Simulation summary

r2SCAN+rVV10 predicts that CoZrGe [P4/nmm] has a ΔHf of -0.68 eV per atom.
r²SCAN gives W₅Ta₃N₈ [C2/m] a ΔHf of -0.58 eV per atom.
HSE gives Ir₃Ru₃Ti₃CdMg₂ [Imm2] a calculated Eg of 0.00 eV.
MACE-MPA-0 (machine-learned potential) predicts that VTlCs₂Se₄ [I4̄2m] (remark: without LO-TO splitting) has a highest phonon wavenumber at q = 0 (without LO–TO splitting) of 350 cm^-1.
r²SCAN gives Be₃Zn₃Se₅Te [P3m1] a frequency of the lowest Γ-point optical mode (negative values denote imaginary frequencies) of 38.40 cm^-1.
HISS+SOC gives InSrRb₂ [P4/mmm] (lattice fixed to that of Ba₂SrIn) a calculated Eg of 0.00 eV.
TM gives Ga₂SiS [I4̄2d] a ΔHf of -0.25 eV per atom.
GGA-PBEsol predicts that BeMnGeSiAs₄ [I4̄] has a volume per atom of 20.7 A^3/atom.
LDA predicts that Ga₂Se₂S₃ [C2/m] has an effective mass of electrons of 0.20 m_0.
HSE predicts that NbSr₂O₄ [I4/mmm] (remark: without LO-TO splitting) has a highest phonon wavenumber at q = 0 (without LO–TO splitting) of 611 cm^-1.
GGA-PBEsol gives NbTaSb₂O₁₀ [Amm2] a GH of 25.44 GPa, an aggregate Young's modulus Y (VRH) of 68.80 GPa, a Voigt-Reuss-Hill Poisson ratio ν_VRH of 0.352, an aggregate compressional wave velocity VP of 4.840 km s⁻¹ and a transverse wave speed cT in a polycrystalline solid of 2.313 km s⁻¹.
GGA-PBEsol gives benitoite-type BaSi₄O₉ a ΔHf of -2.94 eV per atom.
HSE gives NaHClBr [Cm] ((100) in-plane biaxial strain of +0.75%) a calculated minimum direct band gap of 5.739 eV.
GGA-PBEsol predicts that CaMnF6 [R-3m] (on the lattice of SrMnF6) (remark: without LO-TO splitting) has a highest phonon wavenumber at q = 0 (without LO–TO splitting) of 600 cm^-1.
GGA-PBEsol predicts that Ag2Al [P21/m] has a volume per atom of 16.2 A^3/atom.
r²SCAN gives BaB₂SiTe₆ [P1] a ΔHf of -0.34 eV per atom.
SCAN+rVV10 gives CuMo [Pmmn] (lattice fixed to that of TaCu) an average DOS within approximately ±0.2 eV of the Fermi level of 0.721 states/eV per atom and a ⟨vF⟩ of 3.814 10⁵ m/s.
GGA-PBEsol predicts that NaGeP [R3m] (remark: without LO-TO splitting) has a highest phonon wavenumber at q = 0 (without LO–TO splitting) of 364 cm^-1.
PET-OMAD-S (machine-learned potential) gives Zr₄P₃N [Pm3̄m] a Debye temperature ΘD from the average sound velocity of 448.2 K.
GGA-PBEsol predicts that Bi₄Ga₄CdTe [R3m] (ε_biax = +3% in the (112̄0) plane, all other strains zero) has a frequency of the lowest Γ-point optical mode (negative values denote imaginary frequencies) of 21.81 cm^-1.
r2SCAN+SOC predicts that Al₇Ir [Pmmm] has a volume per atom of 15.1 A^3/atom.
r²SCAN gives MgZnGe2As4 [Pc] a volume per atom of 23.6 A^3/atom.
GGA-PBEsol predicts that Fe3Si [Fm-3m] has a volume per atom of 10.6 A^3/atom. In the lab, it shows a volume of 11.34 Å³/atom (diffraction).
SevenNet-0 (machine-learned potential) gives ZnCd₃Se₄ [I4̄2m] a frequency of the lowest Γ-point optical mode (negative values denote imaginary frequencies) of 42.10 cm^-1.